DFT results

According to r2SCAN meta-GGA, Zr3Sn in Cmcm has a density of 7.29 g/cm³, an energy above competing phases of 25 meV/atom, a cohesive energy of 5.48 eV/atom and a states at Fermi level of 0.69 per eV per atom.
At the r2SCAN meta-GGA level, AgBiS2 (silver bismuth sulfide) in P4/nmm shows an energy of formation of -0.22 eV/atom. Experiment gives AgBiS2 (phase not stated) a formation enthalpy of -118.6 kJ/mol (298 K, EMF).
According to HSE06 hybrid DFT, BaCuScS3 in Cmcm has a theoretical band gap of 1.81 eV. As measured, BaCuScS3 (Cmcm) has a band gap of 2.06 eV (powder, diffuse reflection spectroscopy).
At the rev-vdW-DF2 level, LiBiTe2 in R-3m shows a density of 6.67 g/cm³ and an energy above competing phases of 4 meV/atom.
At the r2SCAN meta-GGA level, NbB2 in I41/amd shows a net moment of 0.00 μB/atom.
At the r2SCAN meta-GGA level, CsNaAc2O4 in P63/mmc shows a net moment of 0.00 μB/atom.
At the r2SCAN meta-GGA level, BiAuI2Br2 in C2/m shows a theoretical least direct gap of 1.47 eV.
According to r2SCAN meta-GGA, Tc2Be in I4/mmm has a density of 9.20 g/cm³, an energy above competing phases of 89 meV/atom, a cohesive energy of 5.64 eV/atom and a states at Fermi level of 0.44 per eV per atom.
At the r2SCAN meta-GGA level, CsCd13 in Fm-3c shows a density of 7.82 g/cm³, an energy above competing phases of -27 meV/atom, a cohesive energy of 1.13 eV/atom and a states at Fermi level of 0.21 per eV per atom.
According to r2SCAN meta-GGA, Li2IrCu in P-6m2 has a phonon-limited resistivity at 300 K along the best direction of 7.97 μΩ cm, a ratio of the highest to the lowest resistivity by direction of 10.26, a phonon-limited resistivity at 77 K by Ziman's formula in r2SCAN of 1.91 μΩ cm, a rise of the phonon-limited resistivity with temperature at 300 K in r2SCAN of 0.36 % per K, a Drude lifetime of the electrons at 300 K in r2SCAN of 9.3 fs and a plasma energy in r2SCAN of 6.78 eV.
According to r2SCAN+rVV10, LiSbS2 in C2/c has a lowest optical vibration at Γ of 61 cm⁻¹ and a highest vibration at Γ, with the longitudinal shift of 335 cm⁻¹.
According to r2SCAN+rVV10, PbGe2Se3 in Cmc21 has a volume of 25.3 Å³/atom.
At the r2SCAN meta-GGA level, LiZnVO4 (lithium zinc vanadate) in Cmcm shows a volume of 11.2 Å³/atom.
According to r2SCAN meta-GGA, TlPd2S3 in P-3m1 has an energy of formation of -0.46 eV/atom.
At the r2SCAN meta-GGA level, Tl3(SeO3)(OH) in R3m shows an energy of formation of -0.88 eV/atom.
According to r2SCAN+rVV10, averaged at 300 K, alpha-hafnium nitride iodide has a mean hole mass of 0.42 mₑ.
According to r2SCAN meta-GGA, ZrAuIn2 in P4/mmm has a phonon-limited resistivity at 300 K along the best direction in r2SCAN of 17.72 μΩ cm.
At the r2SCAN+rVV10 level, KI5O13 in P1 shows a net moment of 0.00 μB/atom.
According to r2SCAN meta-GGA, Li8CeO6 in R-3 has a mean lattice thermal conductivity with one isotope of each element at 300 K by the Boltzmann equation in r2SCAN of 3.18 W/(m K) and a share of the heat-carrying phonons' scattering that is by four-phonon collisions at 300 K by the Boltzmann equation in r2SCAN of 9 %.
According to a fit to the RPA's screening (on r2SCAN's bands), TlAgSe in P4/nmm has an inverse range of the screening of 1.23 Å⁻¹.
According to r2SCAN meta-GGA, metacinnabar (mercury sulfide) has a volume of 26.0 Å³/atom. Experiment gives it a volume of 25.05 Å³/atom (diffraction).
At the r2SCAN, harmonic level, SrZn2As2 in P-3m1 (element: Sr) shows a root-mean-square displacement of Sr along one axis at 298 K by r2SCAN of 0.094 Å.
At the optB86b-vdW level, Li4PdPt3 in P-6m2 shows an energy of formation of -0.55 eV/atom.
At the PBEsol with the coupling to phonons level, LuZrGe in P4/nmm shows a Sommerfeld coefficient γ of 7.08 mJ/(mol K²).